Compound  Space group  System  measured  Functional  Result
KLaN2Ni  Pnma, orthorhombic  -  -  r²SCAN  formation energy -0.7 eV atom⁻¹
O7SSrTa  P-1, triclinic  -  -  r²SCAN  cell volume per atom 13 Å3/atom
Ga5NiSiSr2  Cmcm, orthorhombic  -  -  r²SCAN  cell volume per atom 20 Å3/atom
B2Ta7  Pmc2_1, orthorhombic  NSP calculation  -  r²SCAN  density 15.78 g cm⁻³; E_coh per atom 7.93 eV atom⁻¹; density of states at the Fermi level 0.704 per eV per atom
AgNiPS4  P4_2/mbc, tetragonal  -  -  r²SCAN+rVV10  formation energy -0.3 eV atom⁻¹
Cs3IS  P4/nmm, tetragonal  -  -  r²SCAN  cell volume per atom 47 Å3/atom
RbAgSnBi2  P2  -  -  r²SCAN  net magnetization 0.0 μ_B/atom
Co2Ge5Mn3  Cmmm, orthorhombic  -  -  r²SCAN  cell volume per atom 15 Å3/atom
zircon-type lutetium phosphate  -  -  -  AFQMC on the volume (against r²SCAN)  ΔV/V (AFQMC − DFT) 1.1 %
(201)-oriented SbSe7Sn4 surface  Cm, monoclinic  -  -  r²SCAN+rVV10  specific surface energy 0.3 J/m^2
Mn3O4Sr  P6_3mc, hexagonal  -  -  r²SCAN+U  density 4.39 g cm⁻³; energy above the convex hull of competing phases 62 meV atom⁻¹
Au3BiLa3Pt2  P-62m, hexagonal  -  -  PBEsol  bulk modulus 95 GPa
Li4As2O7 (lithium pyroarsenate)  P-1, triclinic  -  -  r²SCAN  cell volume per atom 12 Å3/atom
Al3GaO6  P-1, triclinic  -  Al3GaO6 (alloy, R-3c): band gap = 7.88 eV (film, XPS energy-loss onset)  G₀W₀@r²SCAN  minimum direct band gap E_g (G0W0 on r2SCAN) 7.26 eV; G₀W₀/r²SCAN gap difference E_g(direct) − E_g(fundamental) 0.19 eV
ZrVTe4  Pc  -  -  r²SCAN+rVV10  cell volume per atom 28 Å3/atom
As4K4Ti2Zn  P-42m, tetragonal  double counting: fixed, bands: r2scan, kelvin: 600  -  r²SCAN+DMFT at 600 K with a fixed double counting  magnetic-ion share of the DMFT DOS at the gap edge where that share is smaller (0 if gapless or if a wide band sets the gap) 0.00 %
AgCs3O  Pm-3m, cubic  -  -  r²SCAN  bulk modulus 14 GPa
Ni2HfO4  Pnma  -  -  r²SCAN+U  net magnetization 0.0 μ_B/atom
N3Nd2Zr3  P2_1/m, monoclinic  NSP calculation  -  r²SCAN  formation energy -1.4 eV atom⁻¹
FLi2MnO4V  Pnma, orthorhombic  -  -  r²SCAN+U  formation energy -2.5 eV atom⁻¹
o-B6S  -  -  -  r²SCAN+rVV10  density 2.56 g cm⁻³; energy above the convex hull of competing phases -113 meV atom⁻¹; E_coh per atom 6.16 eV atom⁻¹
Co4Rh5Pt  Amm2  -  -  r²SCAN  formation energy 0.0 eV atom⁻¹
ZrSiO4 (zirconium silicate)  I4_1/amd, tetragonal  -  density = 4.6 g/cm³ (zircon, pycnometry)  r²SCAN  density 4.63 g cm⁻³; energy above the convex hull of competing phases -40 meV atom⁻¹; E_coh per atom 7.04 eV atom⁻¹
Ba6Si2OS  P21/c  -  -  r²SCAN+rVV10  net magnetization 0.0 μ_B/atom
ZrF4 (zirconium tetrafluoride)  Cmcm, orthorhombic  NSP calculation  ZrF4 (C2/c): density = 4.5 g/cm³, cohesive energy = 5.85 eV per atom (heats of formation)  r²SCAN+rVV10  density 4.17 g cm⁻³; E_coh per atom 5.87 eV atom⁻¹
CaFe2O4 (calcium ferrite)  P1, triclinic  -  -  r²SCAN  cell volume per atom 13 Å3/atom
(110)-oriented AgCl6Cs2Rh surface  Fm-3m, cubic  -  -  r²SCAN  specific surface energy 0.3 J/m^2
Mo2N5Y  P2_1/c, monoclinic  -  -  r²SCAN  density 4.76 g cm⁻³; E_coh per atom 5.61 eV atom⁻¹
MgSiO3 (magnesium metasilicate)  P2_1/c, monoclinic  -  -  r²SCAN  net magnetization 0.0 μ_B/atom
6H-barium ruthenate  P6_3/mmc, hexagonal  -  -  r²SCAN  density 7.07 g cm⁻³; energy above the convex hull of competing phases -27 meV atom⁻¹; E_coh per atom 5.40 eV atom⁻¹; density of states at the Fermi level 0.24 per eV per atom
CGa7  C2/m, monoclinic  -  -  r²SCAN  density 5.72 g cm⁻³; energy above the convex hull of competing phases 38 meV atom⁻¹; E_coh per atom 3.40 eV atom⁻¹; density of states at the Fermi level 0.15 per eV per atom
(001)-oriented Mn2Mo2Ru4SbTiZn2 surface  I4/mmm, tetragonal  -  -  r²SCAN  specific surface energy 2.0 J/m^2